DFT results

Compound & Space group & Case & Method & Remark & V/N [Å³ per atom] & experimental value \\
\hline
Cd$_5$S$_4$Se & Cm & - & HSE06 & - & 26.1 & - \\
RbNaPdC$_2$ & P3m1 & - & r2SCAN & - & 23.2 & - \\
Ti3TaZn2 & P-3m1 & - & PBEsol & - & 15.6 & - \\
KRbH$_2$F$_4$ & I422 & at a pressure of 2 GPa & OFR2 & - & 13.3 & - \\
Ti$_2$RuSi$_2$ & Immm & ε$_{biax}$ = +0.8% in the (001) plane & PET-OMat-S (machine-learned potential) & - & 15.0 & - \\
CsCl-type YAl & - & - & BEEF-vdW & - & 23.3 & - \\
V4I3Br5 & Cm & - & r2SCAN+D3(BJ) & not the ground state & 28.4 & - \\
CsYS$_2$ & R$\bar{3}$m & - & r2SCAN50 & - & 28.8 & - \\
AgScSe2 & R-3m & - & r2SCAN & - & 26.4 & - \\
beta-Sn & I4$_1$/amd & - & GFN1-xTB (tight binding) & - & 22.2 & volume = 27.05 Å³/atom (diffraction) \\
Zn4Te3Se & Cm & - & PBEsol & - & 31.4 & - \\
Mg5Co & P4/mmm & - & MACE-MPA-0 (machine-learned potential) & doubtful: it relaxed to a cell whose proportions differ from the given one's by over 8% & 19.8 & - \\